Task: estimate the PET-OMAD-S+D3(BJ) (machine-learned potential) result for ordered InP0.4As0.4Sb0.2 [I-4m2, no. 119].
Answer: second-order elastic constant C44 33.92 GPa, polycrystalline Poisson's ratio ν (Hill average) 0.319, Vickers hardness predicted by an empirical model 3.702 GPa, polycrystalline longitudinal elastic wave velocity v_l 4.088 km/s, polycrystalline transverse sound velocity 2.109 km/s and Debye temperature derived from elastic moduli 233.4 K

Q: What does hybrid DFT (HSE06) give for Rb4Pd3Ni3S8 [C2]?
A: The calculated E_g (direct) is 2.437 eV.

Q: What does DFT (r2SCAN) give for Cd3ZnCrO6 [Cc]?
A: The largest on-site spin moment is 2.110 Bohr magnetons.

Task: estimate the DFT-PBEsol result for PbV2O6 [Pnma].
Answer: lattice parameter along the a axis 9.771 Å, cell parameter along the b axis 3.620 Å, unit cell dimension c 12.69 Å, crystallographic density D_x 5.994 g/cm^3, mean nearest-neighbour (NN) spacing 1.806 Å and minimum first-shell distance around O 1.615 Å
Experimentally, it has a = 9.771, b = 3.684, c = 12.713 Å (on the paper's own axes) and a density of 5.88 g/cm³.

Q: What does PET-MAD-S 1.6 (machine-learned potential) give for Hf2NbN3 [P-3m1, no. 164]?
A: The mean atomic volume is 11.4 Å³ per atom.

Task: estimate the PBE+SOC result for GaP (gallium(III) phosphide) [R-3m, no. 166].
Answer: calculated E_g (direct) 1.174 eV
In experiments on GaP (zincblende, F-43m), the smallest direct gap is 2.78 eV (300 K).

Task: estimate the DFT (LDA) result for InSc5N6 [P-6m2, no. 187].
Answer: calculated bandgap 1.02 eV

Task: estimate the DFT-PBEsol result for Fe3Ni3Si2 [Pmmm, no. 47] (-2% isotropic strain within the (100) plane).
Answer: net magnetization 0.81 μB per atom

Q: What does DFT-PBEsol give for MnSiN2 (manganese silicon nitride) [Pna2_1, no. 33]?
A: The calculated E_g (direct) is 1.446 eV.

Q: What does DFT-PBEsol give for KAsO2 (potassium metaarsenite) [Pbcm, no. 57] (-2% isotropic strain within the (100) plane)?
A: The longest As–neighbour distance in the first coordination sphere is 1.853 Å and the lattice strain perpendicular to the (100) planes is 0.909 %.

Q: What does DFT-PBEsol give for ordered NaTa0.5Nb0.5O3 [C2, no. 5] (remark: doubtful)?
A: The m_e* is 2.15 mₑ.

Q: What does DFT-PBE give for Ni2In-type MnNiGe (-1% isotropic strain within the (0001) plane)?
A: The lattice strain perpendicular to the (0001) planes is 0.518 %.